DFT results

NbRu [P4/mmm, No. 123] by DFT (PBEsol) -> volume 15 Å³ per atom [expt.: volume 15.21 Å³/atom (diffraction)]
Hf₃TiS₄Se₄, Nb replacing Hf (site 2 of 3) in a sheet, 1 in 9 by N12 (remark: doubtful) -> net spin moment of the cell 0.499 μB, largest spin moment on one atom 0.157 μB
SrCa2N2 [P-3m1], (11-20) surface, 11.8 Å film by r2SCAN meta-GGA -> electron affinity 1.8 eV
U₂Co₂Al [P4/mbm, No. 127] by DFT (PBEsol) -> density of states within about 0.2 eV of the Fermi level 1.653 states/eV per atom
Ba₂As [I4/mmm, No. 139], (1 0 0) face, 12.3 Å film by HSEsol -> work function 2.2 eV
InGaAsSb [P3m1, No. 156] by GAM -> volume 31 Å³ per atom
Sc₆ReO₁₂ [R-3, No. 148] by DFT (PBEsol) -> net moment 0.1 μB per atom
ordered ZnS₀.₂Te₀.₈ [Cm, No. 8] by DD-RSH-CAM -> computed widest gap near the Fermi level 2.259 eV, computed gap between filled and empty levels 2.259 eV
Ga2NP [Cm], neutral P-on-Ga antisite (site 3 of 4), 32-atom cell, from the pure elements by r2SCAN+D3(BJ) (remark: doubtful: it includes the strain energy of another functional's geometry) -> defect formation energy 2.1 eV
LiScNiSi [F-43m, No. 216], neutral Ni vacancy, 32-atom cell by r2SCAN meta-GGA -> mean outward shift of the defect site's first shell of neighbours -0.049 Å, largest shift of a host atom 0.149 Å
CaMg₂Cu₂ [C2/m, No. 12], (0 0 1) face, 10.0 Å film by MS-B86bl (remark: doubtful: it includes the strain energy of another functional's geometry) -> surface energy 0.9 J/m²
V₂W₇ [P-3m1, No. 164], (10-10) face, 15.2 Å film by r2SCAN meta-GGA -> mean distance to the nearest neighbour 2.624 Å, distance between the film's outermost nuclei 13.76 Å, shortest distance between two atoms 2.451 Å
Ta₃NbC₂N₂ [Pmm2, No. 25] by PBEsol+DMFT -> computed band gap 0.0 eV
ZrRu₆P₄ [P-6m2, No. 187], neutral Ru vacancy (4-fold site), 33-atom cell, from the pure elements by AM05 (remark: doubtful: it includes the strain energy of another functional's geometry) -> defect formation energy 1.8 eV
ZrNi5B2 [Immm], (100) surface, 8.4 Å film by r2SCAN meta-GGA -> work function 4.4 eV
Sr₂Ca₂FePtO₈ [Amm2, No. 38] by CHGNet 0.3.0 (machine-learned potential) -> volume 14 Å³ per atom
γ-GaSe, Au replacing Ga (site 1 of 2), 1 in 14 by r2SCAN+D3(BJ) -> lattice constant a 3.801 Å, lattice constant c 23.54 Å, mean distance from the doped site to its 4 nearest neighbours 2.514 Å, change in volume per atom 0.038 %
Co₅Al₃Ga₃ [Imm2, No. 44] by r2SCAN meta-GGA -> energy of formation -0.4 eV per atom
L12 Ni₃Fe, Ga replacing Ni, 1 in 24 by r2SCAN meta-GGA -> density of states within about 0.4 eV of the Fermi level 0.643 states/eV per atom, spin polarisation near the Fermi level -56.43 %, net spin moment of the cell 40.64 μB, largest spin moment on one atom 3.214 μB
MgScGa [Pnma, No. 62], (0 0 1) face, 12.4 Å film by DFT (PBEsol) -> work function 3.9 eV
MgZr2Mo [P4/mmm] by DFT (PBEsol) -> bulk modulus 92 GPa
La₃FeAl₃Si₂ [P-62m, No. 189], (10-10) face, 18.3 Å film by vdW-DF3-opt1 -> density of states within about 0.2 eV of the Fermi level 0.509 states/eV per atom
α-CuGaO₂, Mo replacing Cu, 14.3% Mo by r2SCAN+rVV10 -> computed gap between filled and empty levels 0.131 eV
Sn₂TeS₆ [P-31m, No. 162], atomically thin sheet, 1 layer by DFT-LDA -> electron affinity 5.1 eV
Ta₂WCo₁₂ [I4/m, No. 87] by EAM (force field) -> shear modulus (Hill average) 49.29 GPa, Young's modulus (Hill average) 136.7 GPa, elastic constant C11 259.2 GPa, elastic constant C12 140.6 GPa, elastic constant C13 200.7 GPa, elastic constant C33 222.6 GPa
SeO₂ [P4₁2₁2, No. 92] by MACE-MPA-0 (machine-learned potential) -> volume 16 Å³ per atom [expt.: SeO2 (P42/mbc): volume 14.58 Å³/atom (139 K, diffraction)]
Sc5GeTe5 [P-1], I substituting for Te (site 3 of 3), 1 in 15 by DFT-LDA -> density of states within about 0.4 eV of the Fermi level 0.367 states/eV per atom
PdHg [P2₁3, No. 198] by BLYP -> density of states within about 0.2 eV of the Fermi level 0.387 states/eV per atom
NbPd₁₂Sn₃ [P4/mmm, No. 123] by OFR2 -> density of states within about 0.4 eV of the Fermi level 0.378 states/eV per atom
Nb₂VWC₃ [R3m, No. 160], neutral Nb-on-W antisite, 28-atom cell, from the pure elements by r2SCAN+D3(BJ)-ATM+SOC (remark: doubtful: it includes the strain energy of another functional's geometry) -> defect formation energy -1.9 eV
MgFeAlO₄ [Imma, No. 74], N replacing O (next to 2 Al, 1 Fe and 1 Mg), 1 in 16 by HSE06 hybrid DFT -> computed widest gap near the Fermi level 2.228 eV, computed gap between filled and empty levels 2.228 eV, net spin moment of the cell 1 μB, largest spin moment on one atom 4.167 μB
Sn3Ge3S4Te2 [Cm] by PET-OMat-S (machine-learned potential) -> energy of formation -0.3 eV per atom